DFT results

[N12] Sn2SrTe3 (space group C2/m, #12): energy of formation = -0.65 eV per atom
[r²SCAN] Br2Fr5I3 (space group C2/m, #12): energy of formation = -1.91 eV per atom
[PET-MAD-S 1.6 (machine-learned potential)] Li4Al3GaSe8 (space group I-4m2): energy of formation = -1.20 eV per atom
[GGA-PBEsol] Al3Sc2Zn (space group Pmm2, #25): energy of formation = -0.47 eV per atom
[PET-OMat-S (machine-learned potential)] BaPb4S3Te2 (space group Imm2, #44): energy of formation = -0.74 eV per atom
[HSE] AlIr2Mg2 (space group Immm, #71) (remark: doubtful: it includes the strain energy of another functional's geometry): energy of formation = -0.62 eV per atom
[PET-MAD-S 1.6 (machine-learned potential)] Hf3Mo4TiV6 (space group Cm, #8): energy of formation = 0.02 eV per atom
[r2SCAN+D3(BJ)-ATM] La6AlTe2 (space group P-62m): energy of formation = -0.89 eV per atom
[r2SCAN+SOC] S2SeZn3 (space group Cmc2_1, #36): energy of formation = -0.94 eV per atom
[rev-vdW-DF2] AlAu2GaS4 (space group I222, #23): energy of formation = -0.66 eV per atom
[r²SCAN] Ba3Cu4O8Sr (space group Cm, #8) (remark: doubtful: it includes the strain energy of another functional's geometry): energy of formation = -1.89 eV per atom
[HSE] Cr5W (space group C2/m, #12) (remark: doubtful: it includes the strain energy of another functional's geometry): energy of formation = 0.91 eV per atom
[LAK] HfZr5AlAs2 (space group Amm2) (remark: doubtful: it includes the strain energy of another functional's geometry): energy of formation = -0.72 eV per atom
[HSE] CoTi2 (space group Fd-3m, #227): energy of formation = -0.08 eV per atom
[r²SCAN] Au6Sn2Bi (space group C2/c): energy of formation = 0.00 eV per atom
[r2SCAN-L] S3SeSnZr (space group Cm, #8) (remark: doubtful: it includes the strain energy of another functional's geometry): energy of formation = -1.03 eV per atom
[GGA-PBEsol] Co5GeSi4 (space group P4/m, #83): energy of formation = -0.43 eV per atom
[LAK] TaPd3 (space group P63/mmc): energy of formation = -0.30 eV per atom [experiment: TaPd3 (I4/mmm): formation enthalpy -144.4 kJ/mol (direct synthesis calorimetry at 1473 K)]
[r²SCAN] Y2Pt10AlGa3 (space group Amm2): energy of formation = -0.95 eV per atom
[MACE-MPA-0 (machine-learned potential)] Fe4NiPt4 (space group I4/mmm, #139): energy of formation = -0.14 eV per atom
[MS-PBEl] AlAs3In3Sb (space group Amm2, #38): energy of formation = -0.24 eV per atom
[r²SCAN] As2GaK2Li (space group Cmce, #64): energy of formation = -0.73 eV per atom
[GGA-PBEsol] Rh5V4 (space group I4/mmm, #139): energy of formation = -0.33 eV per atom
[GGA-PBEsol] Ti5Co4Cu (space group P4/mmm): energy of formation = -0.34 eV per atom
[GGA-PBEsol] S4Se4Sn3Zr (space group C2/m, #12): energy of formation = -0.60 eV per atom
[r²SCAN] KS2Tm (space group R-3m, #166): energy of formation = -2.09 eV per atom
[GGA-PBEsol] V3Ni2 (space group I4/mmm): energy of formation = -0.17 eV per atom
[TM] Ag2AuIn (space group I4/mmm, #139) (remark: doubtful: it includes the strain energy of another functional's geometry): energy of formation = -0.13 eV per atom
[r2SCAN+D3(BJ)-ATM+SOC] HgS3Zn2 (space group Cmc2_1, #36): energy of formation = -0.78 eV per atom
[BLYP] NbPd (space group P4/mmm, #123) (remark: doubtful: it includes the strain energy of another functional's geometry): energy of formation = -0.22 eV per atom
[r2SCAN+rVV10] FeNiO6Ti2 (space group R3, #146) (remark: doubtful: it includes the strain energy of another functional's geometry): energy of formation = -2.58 eV per atom
[r2SCAN+rVV10] Ge5S3Sn3Te5 (space group Pm, #6): energy of formation = -0.19 eV per atom